DFT results

r2SCAN predicts that a neutral Mg monovacancy (site 2 of 3) in Sr₂Mg₄SnGe₃ (P4̄m2, No. 115) (simulation box of 30 atoms) has a density of states within about 0.4 eV of the Fermi level of 0.341 states/eV per atom.
HSE06+D3(BJ) predicts that ZrGeSSe₃ (Cmc2₁, No. 36) has a computed widest gap near the Fermi level of 1.288 eV and a computed gap between filled and empty levels of 1.288 eV.
r2SCAN gives a (110)-oriented film of VRu (thickness ~13 Å, Pt replacing the outermost Ru atoms) a density of states within about 0.2 eV of the Fermi level of 0.987 states/eV per atom.
HSE06 gives a neutral Ga interstitial in Y2PdGa7 (P4mm) (30-atom cell, from the pure elements) (remark: doubtful: it includes the strain energy of another functional's geometry) a formation energy of 2.9 eV.
PBEsol predicts that neutral Cr on the Cu site in copper chromite (Fd3̄m, No. 227) (supercell size: 28 atoms, reference: pure elements) has a formation energy of -1.1 eV.
r2SCAN gives the (100) Ru₆Pt surface (C2/m, No. 12) (8.8 Å slab) a work function of 4.7 eV.
r2SCAN-L predicts that Y₅CS₅ (P1̄, No. 2) has a density of states within about 0.4 eV of the Fermi level of 0.212 states/eV per atom.
HISS predicts that substitutional Pd on the Ni site in NiZnAs (F4̄3m, No. 216) (1/8 substitution) has a density of states within about 0.4 eV of the Fermi level of 0.308 states/eV per atom.
r2SCAN predicts that substitutional Cl on the Te site in A15 Nb₃Te (1/16 substitution) (remark: doubtful) has a substitution energy of 2.4 eV.
r2SCAN predicts that substitutional Ge on the Ga site (site 4 of 4) in Ga₂Al₂AsSb₃ (Pm, No. 6) (1/8 substitution) (remark: doubtful) has a substitution energy of 1.2 eV.
HSE06 gives Sn6GeSi3 (P1) a density of states within about 0.4 eV of the Fermi level of 0.091 states/eV per atom.
HSE06 predicts that K₂PbGe₂Se₄ (C2/m, No. 12) has a computed band gap of 1.2 eV.
r2SCAN gives the (112̄0) SrMg₂P₂ surface (P3̄m1, No. 164) (10.7 Å slab) an electron affinity of 2.6 eV.
PBEsol gives the (112̄0) Ni₂Ga₂Al surface (P3̄m1, No. 164) (8.0 Å slab) a density of states within about 0.2 eV of the Fermi level of 0.427 states/eV per atom.
PBEsol gives the (110) FeCoNi surface (P4/mmm, No. 123) (5.2 Å slab) a surface energy of 2.8 J/m2.
r2SCAN predicts that a neutral Rh monovacancy in PdRhSe₃ (R3̄, No. 148) (simulation box of 30 atoms) has a mean outward shift of the defect site's first shell of neighbours of -0.046 Å and a largest shift of a host atom of 0.195 Å.
vdW-DF2 gives Bi substituting for Sb in TiNiSb (F-43m) (1 in 8) a density of states within about 0.4 eV of the Fermi level of 1.515 states/eV per atom.
HSE03 gives the (001) CaPdAs₂ surface (Cmcm, No. 63) (6.9 Å slab) (remark: doubtful: it includes the strain energy of another functional's geometry) a surface energy of 0.5 J/m2.
r2SCAN gives substitutional La on the Sr site in SrSnSeTe (Pmm2, No. 25) (1/8 substitution) a lattice constant a of 4.490 Å, a lattice constant b of 6.363 Å, a lattice constant c of 4.720 Å, a mean distance from the doped site to its 6 nearest neighbours of 3.173 Å and a change in volume per atom of -0.516 %.
r2SCAN+SOC gives the (010) surface of NbW4Mo (Amm2) (9.5 Å film) a work function of 4.2 eV.
MACE-MPA-0+D3(BJ) (machine-learned potential) gives CaAgAs (P6̄2m, No. 189) a volume of 21 Å³/atom. In the lab, it shows a volume of 21.32 Å³/atom (diffraction).
PET-OMat-S (machine-learned potential) gives a neutral Al monovacancy in Y₃CuGa₂Al₃ (P31m, No. 157) (supercell size: 27 atoms, reference: pure elements) a formation energy of 1.8 eV.
r2SCAN predicts that KFeGaH₆ (C2, No. 5) has a computed band gap of 1.7 eV.
PBEsol gives substitutional S on the N site (site 5 of 6) in Hf₃Zr₂TaN₆ (P3m1, No. 156) (1/24 substitution) a substitution energy of 2.6 eV.